{"compound": "K4Er3InO8", "space_group": "R-3m, No. 166", "method": "r²SCAN shifted to the HSE06 gap", "no(589 nm)": 1.87, "refractive index n in the crystallographic c direction at λ = 589 nm": 1.80}
{"compound": "Ru2HfIn", "space_group": "P4/mmm, No. 123", "method": "r2SCAN meta-GGA", "nearest-neighbour Ru–Hf distance [Å]": 2.78, "nearest-neighbour Ru–In distance [Å]": 2.78}
{"compound": "B2 TiCo", "space_group": "Pm-3m", "method": "r2SCAN meta-GGA", "single-crystal elastic constant C11 [GPa]": 277, "single-crystal elastic constant C12 [GPa]": 102, "single-crystal elastic constant C44 [GPa]": 91.5, "experiment": "C11 = 203 GPa (rectangular parallelepiped resonance), C12 = 129 GPa (rectangular parallelepiped resonance), C44 = 68 GPa (rectangular parallelepiped resonance)"}
{"compound": "Sr2PdGa3Ge4", "space_group": "P-4m2, No. 115", "method": "r2SCAN meta-GGA", "abs. cross section per particle volume (small sphere in water, 400–700 nm) [μm²/μm³]": 15, "abs. cross section per particle volume (small sphere in water, 700–1350 nm) [μm²/μm³]": 4.7}